{"compound": "Bi₂Ag₂S₃Se", "space_group": "C2, no. 5", "method": "AK13", "electron band mass [m_0]": 0.33}
{"compound": "Al₄NAs₃", "space_group": "Amm2, no. 38", "system": "+3% biaxial strain in the (010) plane", "method": "r²SCAN", "remark": "doubtful: the average over energy may be far from the value at the Fermi level itself, and can even change the other way", "density of electronic states g(E) within roughly 0.2 eV on either side of the Fermi level [states/eV per atom]": 0.076}
{"compound": "AlZnPO", "space_group": "Pca2₁, no. 29", "method": "AK13", "electron band mass [m_0]": 0.36}
{"compound": "KNaSe", "space_group": "P4/nmm", "method": "r²SCAN", "εs": 8.0}
{"compound": "L12 Pt₃Ti", "system": "+1% uniaxial strain along [111]", "method": "LAK", "cell volume per atom [Å³/atom]": 15.7, "experimental value": "unstrained Pt3Ti (Pm-3m): volume 14.80 Å³/atom (diffraction)"}
{"compound": "PbIn₂CdO₆", "space_group": "R3, no. 146", "method": "DFT-LDA", "calculated smallest valence-to-conduction band gap at the same k-point [eV]": 0.372}
{"compound": "GeSi₅", "space_group": "I4̄m2, no. 119", "system": "-0.8% uniaxial strain along [001]", "method": "GFN1-xTB (tight binding)", "calculated smallest valence-to-conduction band gap at the same k-point [eV]": 0.450}
{"compound": "Ti2RhPtGa2", "space_group": "P-6m2", "method": "r²SCAN", "c-axis resistivity scaling figure of merit (ρ0λ) [10⁻¹⁶ Ω m²]": 5.302}